Calculated properties

1. Mo2CuAl [#123]: GGA-PBEsol lowest Γ-point phonon frequency excluding acoustic modes (imaginary reported as negative) 140.7 cm⁻¹
2. chalcopyrite CuAlS2 [#122]: DFT-LDA cell volume per atom 17.6 Å³/atom [experimental value: volume = 18.38 Å³/atom (diffraction)]
3. KNaS [#62]: r²SCAN (remark: without LO-TO splitting) top zone-centre optical mode 340 cm⁻¹
4. BeZnGe2As4 [I-4]: r²SCAN electron band mass 0.21 m0
5. BaPt3P [P4mm]: DFT-LDA cell volume per atom 18.5 Å³/atom
6. SrSnTe2 [#8]: HSEsol theoretical smallest direct gap 1.044 eV
7. Pt2AuCu [P4mm]: r²SCAN direction-averaged Drude plasma frequency 6.279 eV, ωp (basal plane) 6.747 eV, ħω_p,c 5.222 eV, direction-averaged resistivity scaling figure of merit (ρ0λ) 8.424 10⁻¹⁶ Ω m², ρ0λ within the basal plane 7.217 10⁻¹⁶ Ω m², ρλ figure of merit for c-axis transport 12.66 10⁻¹⁶ Ω m²
8. Ni2Te [#63], biaxial ε∥ = +1.5%, (010) plane: rMS-RPBEl density of electronic states g(E) within roughly 0.2 eV on either side of the Fermi level 1.084 states/eV per atom